Computed values

[PBEsol] Sc2AlN3 (C2/c) (remark: doubtful): mean electron mass = 0.29 electron masses
[LDA] CsCl-type CsH (Pm-3m), +1.5% shear strain between [110] and [001]: mean electron mass = 0.33 electron masses
[BLYP+D3] Mg2 Pb1 Se1 Te2 (Imm2), -1% uniaxial strain along [010] (remark: doubtful): mean electron mass = 0.89 electron masses
[PBEsol] B1 N4 Sc3 (Pm): mean electron mass = 0.89 electron masses
[PBE] defect chalcopyrite cadmium selenogallate (I-4): mean electron mass = 0.14 electron masses [experiment: electron mass = 0.14 m_e (single crystal, 13 K, analysis of measured exciton spectra)]
[PBE] Mg6 S1 Se4 Te1 (P3m1): mean electron mass = 0.21 electron masses
[PBEsol] Bi1 Li2 O6 Sb1 (R3), on the lattice of Li2BiAsO6: mean electron mass = 0.47 electron masses
[PBEsol] gallium orthoniobate (P21/c), on the lattice of AlNbO4: mean electron mass = 0.87 electron masses
[PBE] GeTi2O6 (C222) (remark: doubtful): mean electron mass = 1.59 electron masses
[PBEsol] Cu3 Nb1 S2 Se2 (Cmm2) (remark: doubtful): mean electron mass = 1.10 electron masses
[PBEsol] C2 Si1 Zr1 (R3m): mean electron mass = 0.49 electron masses
[PBEsol] SnHfSiO6 (P1): mean electron mass = 0.61 electron masses
[PBEsol] cubic strontium titanium oxide, at 3 GPa: mean electron mass = 0.53 electron masses [experiment: SrTiO3 (Pm-3m): electron mass = 1.8 mₑ (roughly, a density-of-states mass, at light doping, below 9 K, from the electronic specific heat, on Nb-doped single crystals)]
[r2SCAN+rVV10] Ge1 Hf3 O8 (Immm): mean electron mass = 0.57 electron masses
[optB88-vdW] ordered ZnSn0.5Si0.5O3 (R3), +2% biaxial strain in the (0001) plane: mean electron mass = 0.23 electron masses
[PBEsol] rutile HfO2 (P42/mnm): mean electron mass = 0.72 electron masses
[PBE] Na1 Re1 S4 (I41/amd): mean electron mass = 0.69 electron masses
[vdW-DF-cx] B3 In1 N3 P1 (Pmm2) (remark: doubtful: the gap is so narrow that the bands may be inverted): mean electron mass = 0.53 electron masses
[PBE+U] ordered Hf0.75Ti0.25O2 (Pm-3m): mean electron mass = 1.74 electron masses
[PBE] Mg3CdZn2Te6 (P3m1): mean electron mass = 0.12 electron masses
[rSCAN] Li8ZrO6 (R-3) (remark: doubtful): mean electron mass = 1.90 electron masses
[PBE] ordered BaZr0.5Ti0.5O3 (Amm2), -3% biaxial strain in the (001) plane: mean electron mass = 0.62 electron masses
[r2SCAN] thortveitite-type magnesium diarsenate (C2/m): mean electron mass = 0.42 electron masses
[PBEsol] orthorhombic zinc silicon nitride, -2% uniaxial strain along [001]: mean electron mass = 0.34 electron masses
[r2SCAN] ordered Ga0.5Al0.5P (R3m), at 6 GPa (remark: doubtful: the k-points may have missed a band edge, or a crossing of bands): mean electron mass = 0.38 electron masses
[mBJ] K1 O6 Sc1 Sn2 (Amm2): mean electron mass = 0.31 electron masses
[rSCAN] ordered CuIn0.5Ga0.5O2 (P-3m1): mean electron mass = 0.46 electron masses
[r2SCAN] ordered Hf0.5Ti0.5O2 (Pmmm), -3.6% uniaxial strain along [100] (remark: doubtful): mean electron mass = 0.87 electron masses
[r2SCAN] cubic zirconium oxide: mean electron mass = 0.85 electron masses
[r2SCAN] Ge1 Si5 (Imm2) (remark: doubtful): mean electron mass = 0.27 electron masses
[rSCAN] Ga3 N5 Y2 (I4/mmm): mean electron mass = 0.29 electron masses
[LDA] ScGe2SbTe5 (P3m1), +0.75% biaxial strain in the (0001) plane: mean electron mass = 0.67 electron masses